crystal & space group & case & functional & computed bandgap [eV] & experiment \\
\hline
WV₇CN₅ & No. 38 & - & DFT-PBE & 0.00 & - \\
Be3MnAu3Ag & R3 & - & DFT-PBEsol & 0.00 & - \\
CoPSe₃ & No. 148 & P = 2 GPa & r2SCAN+rVV10 & 0.00 & - \\
VNb₄C₅ & No. 166 & P = 4 GPa & PBE+SOC & 0.00 & - \\
MnFeNi2 & Pmmm & +2% biaxial strain in the (100) plane, other dimensions held & RPBE & 0.00 & - \\
ZnMgO₂ & No. 8 & - & PBE0 & 4.34 & Mg0.5Zn0.5O (alloy): band gap 4.5 eV (film, metastable solid solution) \\
AlB₄N₃As₂ & No. 8 & - & PBEsol+D3(BJ) & 0.57 & - \\
Cd₂Y₂RbKAs₄ & No. 8 & - & HSE06@PBE & 1.38 & - \\
Sn₂GeSi & No. 115 & -1% isotropic strain within the (001) plane & PBE+D3 & 0.00 & - \\
GaCuS₂ & No. 31 & - & DFT-HSE06 & 0.00 & GaCuS2 (chalcopyrite, I-42d): band gap 2.5 eV (298 K) \\
ZrTiN2 & P4/mmm & -0.5% biaxial strain in the (110) plane & DFT-PBEsol & 0.00 & - \\
NbLiO₃ & No. 12 & -1.6% strain applied along the [010] axis & DFT (LDA) & 3.35 & unstrained NbLiO3 (phase not stated): band gap 4.19 eV (6 K, indirect, optical absorption) \\
MoWTe₄ & No. 59 & +1.5% strain applied along the [001] axis & HSE06@PBE & 1.16 & - \\
Zn₂SSe & No. 156 & - & rSCAN & 2.12 & - \\
SnPt₂ZrS₈ & No. 3 & - & HSEsol & 1.95 & - \\
InAgO & P-42m & - & optB88-vdW & 0.00 & - \\
cubic BAs & No. 216 & - & GW (G0W0@PBE) & 1.87 & band gap 1.83 eV (zincblende, single crystal, UV-Vis transmission) \\
AuInP₂ & No. 160 & - & revPBE & 0.00 & - \\
LiH₂N & No. 138 & - & HSE06@PBE & 4.88 & - \\
PbSi₂C₃ & No. 156 & - & DFT-HSE06 & 1.28 & - \\
HfZrO4 & Pc & +2.4% uniaxial strain along [010] & DFT-PBEsol & 4.02 & - \\
ScSi₂TaO₈ & No. 119 & - & DFT-HSE06 & 5.20 & - \\
SnRb₂I₆ & No. 225 & biaxially strained by +2.4% in the (001) plane, cell otherwise fixed & DFT-HSE06 & 1.03 & - \\
AlGa₂GdO₆ & No. 146 & - & DFT-HSE06 & 4.91 & - \\